Task: estimate the r²SCAN result for the (11-20) surface of Al2IrO6 (space group P321).
Answer: surface energy 1.44 J/m²

Task: estimate the r2SCAN+rVV10 result for Tl2S3 (space group Cmc21).
Answer: volume 26.0 Å³ per atom

Task: estimate the r²SCAN result for the (211) face of Sc2FeRh5B2 (space group P4/mbm, tetragonal).
Answer: surface energy 2.25 J/m²

Q: What does r2SCAN, at 300 K with vibrations give for ZnSO4 (space group I-4, tetragonal)?
A: The volume at 300 K with vibrations by r2SCAN is 15.14 Å³ per atom.
In experiments on ZnSO4 (Pnma), the volume is 11.55 Å³/atom (diffraction).